First-principles data

compound, space group, system, method, remark, result, experiment
chalcopyrite CuGaS2, -, -, rVV10, -, C33 103 GPa; C44 46.8 GPa; C66 48.1 GPa, -
hexagonal CuS, -, -, BLYP, -, magnetic moment per atom 0.00 μB/atom, -
zinc-blende BP, F-43m, on the r2SCAN+D4 structure, r2SCAN, -, high-frequency dielectric constant 8.74, electronic permittivity = 8.6 (zincblende)
hexagonal GeO2, -, -, PBEsol, -, ΔEf -1.67 eV atom⁻¹, "formation enthalpy = -550 kJ/mol (298 K, thermochemical tables)"
perovskite KMgF3, "Pm-3m, #221", -, HSE06, "of the electrons alone, at long wavelengths", optical index n 1.41; refractive index anisotropy (Δn) 0.000, refractive index = 1.392 (at 589 nm)
hexagonal Zr5Pb3, "P63/mcm, #193", -, LAK, -, cell length a 8.755 Å; c lattice constant 5.963 Å, a = 8.53 Å (Mn5Si3 type)
pyrochlore Y2Ti2O7, -, -, r2SCAN, -, C33 362 GPa; C44 105 GPa; C66 105 GPa, "C44 = 97.18 GPa (single crystal, resonant ultrasound spectroscopy)"
hashemite (BaCrO4), -, -, r²SCAN+D3, -, ΔEf -2.61 eV atom⁻¹, formation enthalpy = -1446 kJ/mol
orthorhombic Ba4Ru3O10, "Cmce, #64", -, revPBE, -, C33 117 GPa; C44 44.2 GPa; C66 32.3 GPa, -
rhombohedral CsGeCl3, R3m, -, r²SCAN+rVV10, -, atomic volume 30.8 Å³ per atom, -
double perovskite Cs2TlAgBr6, -, -, AM05, -, cell length a 11.123 Å, a = 11.08 Å
Ti2InC, P63/mmc, -, rVV10, -, bulk modulus B 127 GPa, bulk modulus = 148 GPa (MAX phase)
monoclinic Rb3Nb2AsSe11, "Cc, #9", geometry optimized at the r²SCAN+rVV10 level, G0W0@HSE06, -, theoretical direct gap Eg^dir 2.63 eV, -
cubic Ni2MnGa, "Fm-3m, #225", -, rVV10, -, magnetic moment per atom 1.01 μB/atom, "saturation moment per atom = 1.04 μB (L21, spontaneous magnetisation at 4.2 or 5 K)"
312 MAX phase Ti3GeC2, -, -, revPBE+D3, -, atomic volume 11.8 Å³ per atom, -
B20 CoSi, "P213, #198", -, PBE+D3, -, Co spin moment 0.00 μB, -
MnGeAs2, I-42d, -, vdW-DF-cx, -, Mn spin moment 3.66 μB, -
orthorhombic GdSi, "Pnma, #62", -, optB88-vdW, -, ΔEf -0.78 eV atom⁻¹, -
ilmenite FeTiO3, R-3, -, BEEF-vdW, -, ΔEf -2.24 eV atom⁻¹, "formation enthalpy = -1233.3 kJ/mol, or -2.5564 eV/atom (ilmenite, 298 K)"
monoclinic NaSmP2S6, "P21/c, #14", r²SCAN-relaxed geometry, PBE0, 4f levels left out, theoretical direct gap Eg^dir 4.60 eV, -
monoclinic CsCdInTe3, "C2/c, #15", geometry optimized at the r²SCAN+rVV10 level, r²SCAN with spin-orbit coupling, -, theoretical direct gap Eg^dir 1.51 eV, band gap = 1.78 eV (direct)
α-Fe2O3, R-3c, -, vdW-DF3-opt2, -, Fe spin moment 3.21 μB, "ordered moment = 5 μB (α, corundum, for Fe, approximate, neutron diffraction)"
orthorhombic LaRh, "Cmcm, #63", -, vdW-DF3-opt2, -, ΔEf -0.73 eV atom⁻¹, "formation enthalpy = -113 kJ/mol (298 K, high temperature calorimetry)"
L12 PdCu3, "Pm-3m, #221", -, "PET-OMat (a learned potential that was trained on PBE), at its own relaxed structure and not DFT's", -, ΔEf -0.11 eV atom⁻¹, -